First-principles data

We ran WC on HfGeSi₂O₈ (Immm) and found that its atomic volume is 9.5 Å³ per atom. When MgSiO₃ (P2₁/m) is calculated with SevenNet-0+D3(BJ) (machine-learned potential), the minimum optical phonon frequency ω_min at the Γ point (imaginary modes negative) is 103.1 cm-1. We ran GGA-PBEsol on PtSeTe (C2/m) and found that its minimum optical phonon frequency ω_min at the Γ point (imaginary modes negative) is 73.60 cm-1. We ran optB86b-vdW on Si6SnC2Ge3 (Fmm2) (remark: doubtful: it includes the strain energy of another functional's geometry) and found that its energy relative to the composition-weighted average of Si₂CGe and Si₂SnGe in their Fmm2 forms is -4.648 meV atom⁻¹. When Ga₂In₄N₃As₃ (Pmm2) is calculated with GGA-PBEsol, the minimum optical phonon frequency ω_min at the Γ point (imaginary modes negative) is 39.81 cm-1. When Sc₂SnSi₃O₁₁ (P1) is calculated with rVV10, the computed band-gap energy is 2.97 eV. We ran DFT-LDA on In₂Ga₃AlP₂As₄ (P1) and found that its atomic volume is 23.0 Å³ per atom. We ran HSE on LaYO₂ (R3̄m) (at 3 GPa) and found that its atomic volume is 20.2 Å³ per atom. When CsIrSe₂ (R3̄m) (on the lattice of CsIrS2) is calculated with r²SCAN, the minimum optical phonon frequency ω_min at the Γ point (imaginary modes negative) is 75.60 cm-1, the average electronic part of the relative permittivity is 9.556 and the mean long-wavelength refractive index is 3.091. When CsNaCdS₂ (I4̄m2) is calculated with r2SCAN+D3(BJ), the atomic volume is 27.3 Å³ per atom. When MnFe₂Ni (I4/mmm) is calculated with r²SCAN (remark: doubtful: it relaxed to a cell whose proportions differ from the given one's by over 8%), the atomic volume is 12.1 Å³ per atom. We ran r²SCAN on stannite Cu₂CdSnTe₄ (+2.25% uniaxial strain along [100], other dimensions held) (remark: without LO-TO splitting) and found that its highest phonon wavenumber at q = 0 (without LO–TO splitting) is 181 cm-1. Measurements on unstrained Cu2CdSnTe4 (I-42m) find a highest zone-centre phonon of 196 cm⁻¹ (powder, Raman).